According to PET-MAD-S 1.6 (machine-learned potential), WZ aluminium arsenide (-2% uniaxial strain along [0001]) has a cell volume per atom of 22.7 Å3/atom. When unstrained AlAs (F-43m) is measured, the volume is 22.67 Å³/atom (diffraction).

According to r2SCAN, Pb$_{3}$Sn$_{3}$STe$_{5}$ [Cm] (-0.8% biaxial strain in the (001) plane) has a cell volume per atom of 32.6 Å3/atom.

At the PBEsol level, Al$_{2}$NP [R3m] (at 8 GPa) shows a cell volume per atom of 14.0 Å3/atom.

At the PBEsol level, ZrSi$_{2}$GeO$_{8}$ [Cm] shows a cell volume per atom of 10.5 Å3/atom.

According to r2SCAN, Al$_{3}$Co [P6$_{3}$/mmc] has a cell volume per atom of 13.8 Å3/atom.

At the CHGNet 0.3.0 (machine-learned potential) level, Ag$_{3}$Cd [P6$_{3}$/mmc] (-0.75% biaxial strain in the (0001) plane) shows a cell volume per atom of 18.6 Å3/atom.

According to PBEsol, Cr2ZrS4 [C2/m] (spins alternating (001) planes) has a cell volume per atom of 16.6 Å3/atom.

According to vdW-DF2, Cu$_{3}$Ni$_{2}$Zr [P6/mmm] has a cell volume per atom of 14.6 Å3/atom.

At the LDA+U level, RhTlCs$_{2}$F$_{6}$ [Fm-3m] shows a cell volume per atom of 18.0 Å3/atom.

According to HSE06+D3, Bi$_{2}$OS$_{2}$ [P4/nmm] (-1.5% biaxial strain in the (001) plane) has a cell volume per atom of 21.2 Å3/atom.

At the r2SCAN level, C$_{13}$H$_{11}$Br$_{2}$N$_{2}$Sb [Cm] (+0.8% biaxial strain in the (001) plane) shows a cell volume per atom of 13.2 Å3/atom. In experiments on unstrained C13H11Br2N2Sb (Cm), the volume is 12.23 Å³/atom (120 K, diffraction).

According to SevenNet-l3i5+D3(BJ) (machine-learned potential), IrCdCsCl$_{6}$ [P312] has a cell volume per atom of 30.7 Å3/atom.

At the HSE06 level, RuZrTi$_{2}$N$_{4}$ [P-6m2] (at 6 GPa) shows a cell volume per atom of 10.1 Å3/atom.

At the SevenNet-0+D3(BJ) (machine-learned potential) level, defect chalcopyrite CdAl2Se4 [I-4] (-0.8% biaxial strain in the (001) plane) shows a cell volume per atom of 25.0 Å3/atom. In the lab, unstrained CdAl2Se4 (I-4) shows a volume of 25.20 Å³/atom (diffraction).

At the LDA level, H$_{4}$GeNI$_{3}$ [R3] (remark: doubtful: it relaxed to a cell whose proportions differ from the given one's by over 8%) shows a cell volume per atom of 21.1 Å3/atom.

According to r2SCAN+D3(BJ), C$_{10}$H$_{2}$I$_{2}$O$_{2}$S$_{2}$ [P2$_{1}$/c] (at 1.5 GPa) has a cell volume per atom of 14.7 Å3/atom. In the lab, C10H2I2O2S2 (P21/c) at ambient pressure shows a volume of 16.37 Å³/atom (93 K, diffraction).